Simulation summary

Within DFT-PBE, rhombohedral CrBr<sub>3</sub> is found to have a mean atomic volume of 31.9 Å³/atom. In the lab, it shows a volume of 25.74 Å³/atom (diffraction).
ErSi (Cmcm) was studied in AM05, where its mean atomic volume equals 20.3 Å³/atom. In the lab, ErSi (Cmcm) shows a volume of 20.49 Å³/atom (diffraction).
CrB-type YSi (Cmcm, orthorhombic) was studied in MS2, where its mean atomic volume equals 21.5 Å³/atom.
Within revTPSS, A-type Pr2O3 (P-3m1) is found to have a mean atomic volume of 15.8 Å³/atom. In the lab, Pr2O3 (P321) shows a volume of 15.40 Å³/atom (diffraction).
Within rev-vdW-DF2, antifluorite K<sub>2</sub>O (Fm-3m, cubic) is found to have a mean atomic volume of 21.6 Å³/atom. Experimentally, it has a volume of 22.22 Å³/atom (diffraction).
Within r²SCAN0, Li<sub>2</sub>B<sub>4</sub>O<sub>7</sub> (I4<sub>1</sub>cd, tetragonal) is found to have a mean atomic volume of 8.8 Å³/atom. Experimentally, it has a volume of 8.89 Å³/atom (diffraction).
molybdite (MoO<sub>3</sub>) was studied in SCAN, where its mean atomic volume equals 13.0 Å³/atom. In experiments on it, the volume is 12.69 Å³/atom (diffraction).
Within vdW-DF2, rhombohedral TiF<sub>3</sub> is found to have a mean atomic volume of 15.8 Å³/atom. When TiF3 (R-3c) is measured, the volume is 14.53 Å³/atom (diffraction).
Within HSEsol, KCN (Pmmn, orthorhombic) is found to have a mean atomic volume of 22.1 Å³/atom.
Bi<sub>7</sub>O<sub>5</sub>F<sub>11</sub> (C2, monoclinic) was studied in BLYP, where its mean atomic volume equals 16.3 Å³/atom. As measured, Bi7O5F11 (C2) has a volume of 14.85 Å³/atom (293 K, diffraction).
Cs2AgBiCl6 double perovskite (Fm-3m) was studied in DFT-PBE, where its mean atomic volume equals 32.8 Å³/atom. As measured, Cs2AgBiCl6 (Fm-3m) has a volume of 31.43 Å³/atom (293 K, diffraction).
Cs2SnI6 (Fm-3m) was studied in revPBE+D3, where its mean atomic volume equals 44.5 Å³/atom. Measurements on Cs2SnI6 (Fm-3m) find a volume of 43.67 Å³/atom (293 K, diffraction).